DFT (r2SCAN) run on 1T-palladium ditelluride finished: atomic volume = 25 Å^3/atom; vs experimental value: volume = 23.90 Å³/atom (113 K, diffraction)
PBE+D3 run on rock salt lanthanum monotelluride (Fm3̄m, #225) finished: atomic volume = 33 Å^3/atom; vs experimental value: volume = 33.32 Å³/atom (diffraction)
r²SCAN-L run on α-Cd3P2 (P42/nmc) finished: atomic volume = 24 Å^3/atom; vs experimental value: Cd3P2 (Pn-3m): volume = 22.25 Å³/atom (diffraction)
r²SCAN+rVV10 run on gamma-silicon nitride (Fd3̄m, #227) finished: atomic volume = 8 Å^3/atom; vs experimental value: Si3N4 (P63/m): volume = 10.39 Å³/atom (150 K, diffraction)
revTPSS run on marcasite-type ruthenium diarsenide finished: atomic volume = 17 Å^3/atom; vs experimental value: volume = 16.61 Å³/atom (diffraction)
optB88-vdW run on PbVO₃Cl (Pnma, #62) finished: atomic volume = 16 Å^3/atom
hybrid DFT (HSE06) run on RhGa₃ (P4₂/mnm, #136) finished: atomic volume = 17 Å^3/atom; vs experimental value: RhGa3 (Cmc21): volume = 15.56 Å³/atom (diffraction)
vdW-DF-cx run on In2BP3O12 (P63/m) finished: atomic volume = 13 Å^3/atom; vs experimental value: volume = 12.42 Å³/atom (293 K, diffraction)
DFT-PBEsol run on Ga4SnS7 (Pc) finished: atomic volume = 23 Å^3/atom; vs experimental value: volume = 22.91 Å³/atom (293 K, diffraction)
DFT-PBEsol run on inverse spinel magnesium ferrite (Imma, #74) finished: atomic volume = 10 Å^3/atom; vs experimental value: MgFe2O4 (P4122): volume = 9.98 Å³/atom (diffraction)
BEEF-vdW run on CrBr3 (R-3) finished: atomic volume = 30 Å^3/atom; vs experimental value: volume = 25.74 Å³/atom (diffraction)
PBE0 run on GdCd₄O(BO₃)₃ (Cm, #8) finished: atomic volume = 12 Å^3/atom; vs experimental value: volume = 12.04 Å³/atom (293 K, diffraction)